trigonal Fe2AlSn [#164] by PET-OMat, harmonic, on a structure that the potential relaxed and DFT didn't → lowest optical phonon at Γ (negative if imaginary) by a learned potential 10 cm⁻¹, highest phonon at Γ without the LO shift by a learned potential 444 cm⁻¹, lowest phonon among the waves that double the cell (negative if imaginary) by a learned potential -37 cm⁻¹, most imaginary phonon (negative, or 0 if there is none) by a learned potential -37 cm⁻¹, top of the phonon spectrum by a learned potential 451 cm⁻¹
monoclinic Ni2NbO5 [#3] by r²SCAN+U → energy of formation -1.92 eV/atom
orthorhombic Ba4Mn2TaSbO11F [#36] by DFT-r2SCAN (remark: not an altermagnet) → spin polarisation of a current along its best direction 0.00 %, largest altermagnetic splitting 0.00 eV, mean altermagnetic splitting 0.000 eV
La4Co5Ru [P-1] by DFT-r2SCAN → shear modulus 14 GPa, Young's modulus 39 GPa
tetragonal Co6AlGe [#123] by DFT-r2SCAN → density 8.32 g/cm³, energy above competing phases 27 meV/atom, cohesive energy 4.61 eV/atom, states at Fermi level 0.39 per eV per atom
tetragonal Ni2Pd2PtAg [#123] by DFT-r2SCAN → volume 14.0 Å³/atom
tetragonal GaTiTaO6(100) slab [#102] by DFT-r2SCAN → surface energy 1.12 J/m2
monoclinic Ga3MoO6 [#8] by r²SCAN+U → density 5.92 g/cm³, energy above competing phases 10 meV/atom
TiAg [P-3m1] by DFT-r2SCAN → energy of formation 0.06 eV/atom; vs measured: TiAg (P4/nmm): formation enthalpy = -0.01658 eV/atom (powder, direct synthesis calorimetry)
tetragonal Nb2MoZn6 [#139] by DFT-r2SCAN → net moment 0.00 μB/atom
cubic Hg2SiSF6 [#227] by DFT-r2SCAN → volume 14.4 Å³/atom
trigonal CoRhZrTe6 [#156] by r²SCAN+rVV10 → energy of formation -0.53 eV/atom
monoclinic NaTlBr4(012) slab [#14] by r²SCAN+rVV10 → surface energy 0.15 J/m2
Ca2Bi2(PO4)3Cl [P1] by DFT-r2SCAN → net moment 0.00 μB/atom
monoclinic GeVF5 [#15] by r²SCAN+U → energy of formation -2.73 eV/atom
SrCuF6 [P-1] by DFT-r2SCAN → computed least direct gap 0.42 eV
rhombohedral Bi2Po2Te [#166] by r²SCAN+rVV10 → density 8.85 g/cm³, energy above competing phases -15 meV/atom, cohesive energy 2.71 eV/atom
Zn2InCrS5 [P3m1] by r²SCAN+rVV10 → energy of formation -0.83 eV/atom
chalcopyrite LiAlTe2 by G₀W₀@r²SCAN → computed excess of the least direct gap over the band gap by G0W0, before the exciton 0.00 eV
monoclinic Fe2OCl4 [#12] by r²SCAN+U+rVV10 → density 3.13 g/cm³, energy above competing phases 67 meV/atom
monoclinic Ta7S12 [#12] by r²SCAN+rVV10 (remark: the magnetic order is undecided) → net moment 0.00 μB/atom
Nb2MnB4 [Immm], (114) surface by DFT-r2SCAN → work function 3.90 eV
rhombohedral Si2O3F2(0001) slab [#166] by DFT-r2SCAN → surface energy 0.09 J/m2
trigonal Cs2RbK6P3 [#164] by LAK → energy of formation -0.32 eV/atom
orthorhombic Cr2AsP(011) slab [#59] by DFT-r2SCAN → surface energy 1.25 J/m2
Mn2CoZn [P42/mnm], (100) surface by DFT-r2SCAN → surface energy 1.68 J/m2
cubic Li3PO4 [#218] by DFT-HSE06 → computed least direct gap 7.49 eV; vs measured: Li3PO4 (γ, Pnma): band gap = 8.0 eV (single crystal)
Mn3Ni24Ge4Sb [Pm-3m], (100) surface by DFT-r2SCAN → surface energy 2.06 J/m2
CrZnP2 [P63/mmc] by DFT-r2SCAN → net moment 0.00 μB/atom
monoclinic Ag2PtO3 [#12] by DFT-r2SCAN → net moment 0.00 μB/atom
tetragonal Ti2Co3CuGa2 [#132] by DFT-PBEsol → shear modulus 79 GPa, Young's modulus 207 GPa
orthorhombic Fe2Ge [#57] by r²SCAN+rVV10 → volume 12.5 Å³/atom